First-principles data

Crystal & Symmetry & Case & Method & Remark & Result & experiment \\
\hline
trigonal NiPt & P3m1, No. 156 & (11-20) biaxial strain, ε = -0.8% & GGA-PBE & - & electronic density of states near the Fermi level (within about 0.2 eV) 1.526 states/eV per atom; spin polarisation near the Fermi level -61.85 %; highest spin magnetic moment among all atomic sites 0.812 μ_B; strain energy per atom 2.035 meV per atom; average in-plane normal stress (+ tensile, − compressive) -2.929 GPa & unstrained Ni0.5Pt0.5 (alloy, Fm-3m): ordered moment = 0.28 μB (for Ni, magnetic diffuse neutron scattering) \\
orthorhombic SnMoS$_{4}$ & Imma, No. 74 & - & r²SCAN+rVV10 & doubtful: it includes the strain energy of another functional's geometry & ΔE$_{f}$ -0.57 eV per atom & - \\